(010)-oriented monoclinic Be$_{2}$HgZnSe$_{4}$ surface in Cm, 5.8 Å thick by HISS+SOC -> theoretical E$_{g}$^dir 3.078 eV
In3Ga2P5 in C2, (100) surface, 9.0 Å film by r2SCAN -> theoretical E$_{g}$^dir 1.492 eV
(010)-oriented orthorhombic Ga$_{3}$Al$_{2}$P$_{5}$ surface in Imm2, 9.6 Å thick by r2SCAN -> theoretical E$_{g}$^dir 1.782 eV
(010)-oriented orthorhombic YTaN$_{2}$O surface in Pmc2$_{1}$, 18.4 Å thick by HSE06 -> theoretical E$_{g}$^dir 3.453 eV; vs observed: bulk YTaN2O (alloy, Pnma): band gap = 2.1 eV (diffuse reflectance)
Ra2CaSeO6 in Fm-3m, (110) surface, 11.7 Å film by PBEsol -> theoretical E$_{g}$^dir 1.617 eV
monoclinic Sn$_{4}$PtS$_{9}$Se in Cm, sheet, number of layers: 1 by HSE06+D3(BJ) -> theoretical E$_{g}$^dir 2.465 eV
trigonal NaLiBe$_{2}$P$_{2}$ in P-3m1 by HSEsol -> theoretical E$_{g}$^dir 2.681 eV, directionally averaged hole effective mass (harmonic mean) 0.431 m0
monoclinic SrTiO$_{3}$ in P2$_{1}$/m by r2SCAN -> theoretical E$_{g}$^dir 4.588 eV; vs observed: SrTiO3 (cubic perovskite, Pm-3m): smallest direct gap = 3.77 eV (single crystal, 300 K, spectroscopic ellipsometry)
Bi2InS4I in C2/m, (010) surface, 3.9 Å film by r2SCAN -> theoretical E$_{g}$^dir 2.547 eV
tetragonal In$_{4}$AlSb$_{5}$ in I-4m2 by HSE06 -> theoretical E$_{g}$^dir 0.629 eV
orthorhombic GeSe in Imm2 by HSE06 -> theoretical E$_{g}$^dir 1.574 eV; vs observed: GeSe (orthorhombic layered, Pnma): smallest direct gap = 1.21 eV (300 K, photoreflectance)
orthorhombic BaHfSe$_{3}$ in Cmcm by r2SCAN -> theoretical E$_{g}$^dir 0.869 eV
(100)-oriented monoclinic TlHfS$_{2}$F surface in P2$_{1}$/m, 15.0 Å thick by HISS+SOC -> theoretical E$_{g}$^dir 2.683 eV
(11-20)-oriented trigonal InAlPSb surface in P3m1, 10.6 Å thick by HSE06 -> theoretical E$_{g}$^dir 1.627 eV
(110)-oriented orthorhombic GaTaO$_{4}$ surface in Pnc2, 8.5 Å thick by HSE06 -> theoretical E$_{g}$^dir 5.125 eV
MgNiO3 in Pnma, (100) surface, 5.1 Å film by AM05 -> theoretical E$_{g}$^dir 0.351 eV